Computed values

NaNbS2 in No. 194 | DFT (PBEsol) | volumetric mass density 4.278 g cm⁻³ | ⟨dNN⟩ 2.562 Å | lattice parameter a 3.374 Å | c-axis length 14.17 Å | average distance from the Na site to its 6 nearest neighbors 2.792 Å; vs observed: a = 3.366, c = 14.52 Å (diffraction)